Calculated properties

wurtzite ZnO in P63mc / PBEsol on HSE06 bands + SOC / mean mobility of electrons over crystal directions at 300 K 303.4 cm² V⁻¹ s⁻¹ / ab-plane electron mobility μe at T = 300 K 325.3 cm² V⁻¹ s⁻¹ / electron mobility along the c axis at 300 K 259.7 cm² V⁻¹ s⁻¹ / μn (∥ strain plane, avg., 300 K) 325.3 cm² V⁻¹ s⁻¹ / mobility of electrons along the normal to the strained plane at T = 300 K 259.7 cm² V⁻¹ s⁻¹; vs measured: electron mobility = 200 cm²/(V s) (adamantine, 300 K, Hall mobility), electron mobility = 150 cm²/(V s) (hexagonal, single crystal, 9.3e+16 carriers per cm³, in the basal plane, Hall mobility, hydrothermal, n-type), electron mobility = 167 cm²/(V s) (hexagonal, single crystal, 9.3e+16 carriers per cm³, along c, Hall mobility, hydrothermal, n-type)
BN in F-43m, +1% biaxial strain in the (001) plane / PBEsol on HSE06 bands + SOC / mean mobility of electrons over crystal directions at 300 K 1086 cm² V⁻¹ s⁻¹ / μn (∥ strain plane, avg., 300 K) 1354 cm² V⁻¹ s⁻¹ / mobility of electrons along the normal to the strained plane at T = 300 K 551.5 cm² V⁻¹ s⁻¹ / one-third of the trace of the hole mobility tensor at 300 K 437.9 cm² V⁻¹ s⁻¹ / 300 K average hole mobility in the plane of the applied strain 458.9 cm² V⁻¹ s⁻¹ / μh (300 K, perpendicular to the strained plane) 396.0 cm² V⁻¹ s⁻¹; vs measured: BN (cubic, F-43m): hole mobility = 500 cm²/(V s) (300 K, p-type, acceptor concentration 5e18 cm-3); unstrained BN (F-43m): electron mobility = 825 cm²/(V s) (295 K, Hall mobility, Hall effect)
zinc-blende aluminum arsenide, under 6 GPa / PBEsol on HSE06 bands + SOC / mean mobility of electrons over crystal directions at 300 K 568.6 cm² V⁻¹ s⁻¹ / one-third of the trace of the hole mobility tensor at 300 K 203.0 cm² V⁻¹ s⁻¹; vs measured: AlAs (F-43m) at ambient pressure: electron mobility = 280 cm²/(V s) (300 K, Hall mobility, highest experimental value); AlAs (zincblende, F-43m) at ambient pressure: hole mobility = 105 cm²/(V s)
GaAlN2 in R3m, +0.8% biaxial strain in the (0001) plane / PBEsol on HSE06 bands + SOC / mean mobility of electrons over crystal directions at 300 K 1379 cm² V⁻¹ s⁻¹ / μn (∥ strain plane, avg., 300 K) 1405 cm² V⁻¹ s⁻¹ / mobility of electrons along the normal to the strained plane at T = 300 K 1325 cm² V⁻¹ s⁻¹ / one-third of the trace of the hole mobility tensor at 300 K 53.97 cm² V⁻¹ s⁻¹ / 300 K average hole mobility in the plane of the applied strain 71.51 cm² V⁻¹ s⁻¹ / μh (300 K, perpendicular to the strained plane) 18.90 cm² V⁻¹ s⁻¹; vs measured: Al0.5Ga0.5N (alloy, P63mc): electron mobility = 74 cm²/(V s) (film, 4.4e+18 carriers per cm³, n-type, Si-In co-doped); Al0.5Ga0.5N (alloy, wurtzite, P63mc): hole mobility = 2.7 cm²/(V s) (film, 2.2e+17 carriers per cm³, p-type, Mg-doped, on AlN/sapphire template)
trigonal InGaAlN3 in P3m1, No. 156 / PBEsol on HSE06 bands + SOC / mean mobility of electrons over crystal directions at 300 K 1194 cm² V⁻¹ s⁻¹ / ab-plane electron mobility μe at T = 300 K 1110 cm² V⁻¹ s⁻¹ / electron mobility along the c axis at 300 K 1362 cm² V⁻¹ s⁻¹ / μn (∥ strain plane, avg., 300 K) 1110 cm² V⁻¹ s⁻¹ / mobility of electrons along the normal to the strained plane at T = 300 K 1362 cm² V⁻¹ s⁻¹ / one-third of the trace of the hole mobility tensor at 300 K 29.25 cm² V⁻¹ s⁻¹
rock-salt BaTe in Fm-3m, at 2 GPa / PBEsol on HSE06 bands + SOC / mean mobility of electrons over crystal directions at 300 K 69.85 cm² V⁻¹ s⁻¹ / one-third of the trace of the hole mobility tensor at 300 K 50.97 cm² V⁻¹ s⁻¹
SrGaSiH in P3m1 / PBEsol on HSE06 bands + SOC / mean mobility of electrons over crystal directions at 300 K 253.0 cm² V⁻¹ s⁻¹ / ab-plane electron mobility μe at T = 300 K 327.2 cm² V⁻¹ s⁻¹ / electron mobility along the c axis at 300 K 104.6 cm² V⁻¹ s⁻¹ / μn (∥ strain plane, avg., 300 K) 327.2 cm² V⁻¹ s⁻¹ / mobility of electrons along the normal to the strained plane at T = 300 K 104.6 cm² V⁻¹ s⁻¹ / one-third of the trace of the hole mobility tensor at 300 K 249.0 cm² V⁻¹ s⁻¹
cubic boron arsenide, uniaxial strain ε = +2.4% along [001] / PBEsol on HSE06 bands + SOC / mean mobility of electrons over crystal directions at 300 K 1585 cm² V⁻¹ s⁻¹ / electron mobility along the stress direction at 300 K 2208 cm² V⁻¹ s⁻¹ / mean electron mobility transverse to the applied stress at 300 K 1274 cm² V⁻¹ s⁻¹ / one-third of the trace of the hole mobility tensor at 300 K 5120 cm² V⁻¹ s⁻¹ / μh along the stress axis at 300 K 5289 cm² V⁻¹ s⁻¹ / mean transverse hole mobility μh (⊥ loading axis, T = 300 K) 5035 cm² V⁻¹ s⁻¹